First-principles data

Calculations on Ca3FeN3 (space group P6_3/m) with r2SCAN yield a formation energy of -0.93 eV per atom.
Calculations on Co2Ge5Li3Ni3ScTi4 (space group C2) with r²SCAN+rVV10 yield a formation energy of -0.62 eV per atom.
Calculations on Be4GeO6 (space group P3) with HSE06 yield a formation energy of -2.46 eV per atom.
With rev-vdW-DF2, we obtain for CaS2Tl2 (space group R-3m) a formation energy of -1.13 eV per atom.
With r²SCAN+rVV10, we obtain for BiTh3Te2 (space group P-3m1) a formation energy of -1.09 eV per atom.
With r2SCAN, we obtain for Mn2Ta (space group Fd-3m) a formation energy of -0.05 eV per atom. As measured, Mn2Ta (P63/mmc) has a formation enthalpy of -43 kJ/mol, or -0.15 eV per atom (give or take 0.026, by direct synthesis calorimetry).
With r2SCAN, we obtain for Ge4La3N11Ti2 (space group P4_2bc) a formation energy of -1.01 eV per atom.
Calculations on BiRbSn (space group C222_1) with r²SCANh yield a formation energy of -0.35 eV per atom.
Calculations on BeCd3S4 (space group I-42m) with HSE06 yield a formation energy of -0.84 eV per atom.
With r2SCAN, we obtain for AlRh4Sc2Y (space group P4/mmm) a formation energy of -0.99 eV per atom.
Calculations on CaN4 (space group P4/mbm) with r2SCAN yield a formation energy of -0.34 eV per atom.
Calculations on C2Na3Pd (space group R-3m) with vdW-DF-cx yield a formation energy of 0.19 eV per atom.
Calculations on Se7Zn6 (space group C2/c) with r²SCAN+rVV10 yield a formation energy of -0.72 eV per atom.
Calculations on BeMgO4Si (space group Pnma) with r2SCAN yield a formation energy of -2.96 eV per atom.
Calculations on O7Sm2V2 (space group Fd-3m) with r²SCAN+U yield a formation energy of -3.15 eV per atom.
With r2SCAN, we obtain for H6NiPdSr2 (space group Fm-3m) a formation energy of -0.53 eV per atom.
Calculations on WO3 (space group P63) with r2SCAN yield a formation energy of -2.30 eV per atom. Experiment gives WO3 (α) a formation enthalpy of -842.9 kJ/mol, or -2.184 eV/atom (298 K).
With r²SCAN+rVV10, we obtain for MoSi2-type CuHf2 (space group I4/mmm) a formation energy of -0.15 eV per atom.
With r2SCAN, we obtain for AgGaMg2S4 (space group I-42m) a formation energy of -1.14 eV per atom.
With r2SCAN, we obtain for Ba2O8Ti3 (space group C2/m) a formation energy of -3.32 eV per atom.
Calculations on Ni3C (space group R-3c) with r2SCAN yield a formation energy of 0.08 eV per atom. Experiment gives Ni3C (hexagonal, R-3c) a formation enthalpy of 36 kJ/mol (298 K).
With r2SCAN, we obtain for B6CrNdZr (space group Pbam) a formation energy of -0.73 eV per atom.
Calculations on CdNb12Sb3 (space group Fm-3) with r2SCAN yield a formation energy of -0.21 eV per atom.
With r2SCAN, we obtain for BiS6Ta3 (space group P6_3/mcm) a formation energy of -1.08 eV per atom.